Simulation summary

With DFT-LDA, we obtain for Co2NiRuSi8 (space group Cmmm) (ε_biax = -2% in the (001) plane) an electronic density of states near the Fermi level (within about 0.4 eV) of 0.322 states/eV per atom.

With r2SCAN meta-GGA, we obtain for InLaLi2 (space group Fm-3m) a formation energy of -0.42 eV per atom.

With MACE-MPA-0 (machine-learned potential), we obtain for Ge8Pd5Pt3 (space group Pm) (remark: without LO-TO splitting) a maximum zone-center phonon frequency (no LO-TO splitting) of 215 cm⁻¹.

Calculations on demicheleite-(Br) (bismuth sulfobromide) (space group Pnma) (ε_biax = -1% in the (010) plane) with PET-MAD-S 1.6+D3(BJ) (machine-learned potential) yield an E_strained − E_unstrained of 0.658 meV/atom and an average of the two in-plane principal stresses (tension taken as positive) of -0.388 GPa.

With HSE06 hybrid DFT, we obtain for Pb2ZnS3 (space group P-3m1) a computed energy band gap of 0.50 eV.

Calculations on AuMn2Zn (space group P4/mmm) (uniaxial [110] strain of +1%) with SevenNet-l3i5 (machine-learned potential) (remark: doubtful: it relaxed to a cell whose proportions differ from the given one's by over 8%) yield a cell volume per atom of 15.8 A^3/atom.

With PET-OMat-S (machine-learned potential), we obtain for wurtzite GaN (space group P63mc) (at 3 GPa) a cell volume per atom of 11.6 A^3/atom. As measured, GaN (P63mc) at ambient pressure has a volume of 11.52 Å³/atom (diffraction).

With DFT (PBEsol), we obtain for BiIn2LuO6 (space group P-3m1) a hole effective mass (harmonic mean over directions) of 1.587 m_0.